According to HSE06 hybrid DFT, SrMgZn2Si2 [P-3m1, trigonal] (remark: without LO-TO splitting) has an ω_max(Γ) of 308 1/cm.
At the PET-OMAD-S+D3(BJ) (machine-learned potential) level, In3Al2As2Bi3 [Imm2, orthorhombic] (remark: without LO-TO splitting) shows an ω_max(Γ) of 314 1/cm.
According to GGA-PBEsol, HfZrO4 [P-4m2, tetragonal] (under 2.5 GPa) (remark: without LO-TO splitting) has an ω_max(Γ) of 664 1/cm.
At the SevenNet-l3i5 (machine-learned potential) level, Cd3BAsO3 [P63/mmc] (remark: without LO-TO splitting) shows an ω_max(Γ) of 1153 1/cm.
At the GGA-PBEsol level, HfPd2Ag [P4/mmm, tetragonal] (remark: without LO-TO splitting) shows an ω_max(Γ) of 190 1/cm.
At the HSE06 hybrid DFT level, LuAl [Pm-3m, cubic] (ε_[001] = +0.8%, uniaxial) (remark: without LO-TO splitting) shows an ω_max(Γ) of 232 1/cm.
According to SG4, chalcopyrite CdSnAs2 [I-42d, tetragonal] (remark: without LO-TO splitting) has an ω_max(Γ) of 225 1/cm.
At the PET-OMAD-S (machine-learned potential) level, SrPdCuGe2 [I-4m2, tetragonal] (under 12 GPa) (remark: without LO-TO splitting) shows an ω_max(Γ) of 261 1/cm.
At the r2SCAN meta-GGA level, MnAlPb [I4mm] (remark: doubtful: it relaxed to a cell whose proportions differ from the given one's by over 8%; without LO-TO splitting) shows an ω_max(Γ) of 227 1/cm.
At the rVV10 level, AsS2 [C2/m, monoclinic] (remark: without LO-TO splitting) shows an ω_max(Γ) of 448 1/cm.
According to HSE06 hybrid DFT, BaZrWO6 [P312, trigonal] (remark: without LO-TO splitting) has an ω_max(Γ) of 809 1/cm.
At the PET-MAD-S 1.6 (machine-learned potential) level, RaCd2Sb2 [P-3m1, trigonal] (remark: without LO-TO splitting) shows an ω_max(Γ) of 144 1/cm.
At the DFT-LDA level, Zn4STe3 [Amm2, orthorhombic] (remark: without LO-TO splitting) shows an ω_max(Γ) of 279 1/cm.
According to GGA-PBEsol, orthorhombic WP2 (+2% isotropic strain within the (100) plane) (remark: without LO-TO splitting) has an ω_max(Γ) of 506 1/cm. In the lab, unstrained WP2 (Cmc21) shows a highest zone-centre phonon of 550 cm⁻¹ (single crystal, Raman scattering).
According to GGA-PBEsol, PdIn [Pm-3m] (-2% biaxial strain in the (111) plane) (remark: without LO-TO splitting) has an ω_max(Γ) of 166 1/cm.
At the CHGNet 0.3.0+D3(BJ) (machine-learned potential) level, MgBe2SeS2 [Cc] (-1.2% uniaxial strain along [001]) (remark: without LO-TO splitting) shows an ω_max(Γ) of 511 1/cm.
At the GGA-PBEsol level, TiCr3 [Immm, orthorhombic] (remark: without LO-TO splitting) shows an ω_max(Γ) of 355 1/cm.
According to PET-MAD-S 1.6 (machine-learned potential), Pd5In [P-6m2, hexagonal] (remark: without LO-TO splitting) has an ω_max(Γ) of 222 1/cm.
At the MACE-MPA-0 (machine-learned potential) level, Ga2B2AsSb3 [R3m, rhombohedral] (remark: without LO-TO splitting) shows an ω_max(Γ) of 437 1/cm.
According to HSE06 hybrid DFT, In6N3PAs2 [P31m, trigonal] (remark: without LO-TO splitting) has an ω_max(Γ) of 507 1/cm.
At the HSE06 hybrid DFT level, TiZn2Si [P4/mmm, tetragonal] (-1% isotropic strain within the (001) plane) (remark: without LO-TO splitting) shows an ω_max(Γ) of 348 1/cm.
At the r2SCAN meta-GGA level, Cd2Zn3Te5 [I-4m2] (+3.6% shear strain between [100] and [001]) (remark: without LO-TO splitting) shows an ω_max(Γ) of 189 1/cm.
According to GGA-PBEsol, Mn2Ge [P63/mmc, hexagonal] (remark: without LO-TO splitting) has an ω_max(Γ) of 306 1/cm.
At the r2SCAN meta-GGA level, rock-salt InAs (+1% isotropic strain within the (001) plane) (remark: without LO-TO splitting) shows an ω_max(Γ) of 124 1/cm. In experiments on unstrained InAs (zincblende, F-43m), the highest zone-centre phonon is 217.4 cm⁻¹ (300 K, polarized micro-Raman).
At the HSE12s level, CaPdF6 [Fm-3m] (remark: without LO-TO splitting) shows an ω_max(Γ) of 671 1/cm.
At the GGA-PBEsol level, Ni2Al [I4/mmm, tetragonal] (at the lattice parameters of Pt2Al) (remark: without LO-TO splitting) shows an ω_max(Γ) of 203 1/cm.
At the HSE12 level, IrPt [Pm-3m, cubic] (remark: without LO-TO splitting) shows an ω_max(Γ) of 145 1/cm.
According to PET-MAD-S 1.6 (machine-learned potential), Ta2W3Nb2 [R-3m] (remark: without LO-TO splitting) has an ω_max(Γ) of 194 1/cm.
According to HISS, Mg4IrCu [I422, tetragonal] (under 10 GPa) (remark: without LO-TO splitting) has an ω_max(Γ) of 355 1/cm.
At the r2SCAN meta-GGA level, PdAu2AgIn [P3m1, trigonal] (at the lattice parameters of CoAu2AgIn) (remark: without LO-TO splitting) shows an ω_max(Γ) of 186 1/cm.
According to MACE-MPA-0 (machine-learned potential), Mn2AlB2 MAB phase (remark: without LO-TO splitting) has an ω_max(Γ) of 796 1/cm.
According to PET-OMAD-S (machine-learned potential), Pd3Al [I4/mmm, tetragonal] (remark: without LO-TO splitting) has an ω_max(Γ) of 236 1/cm.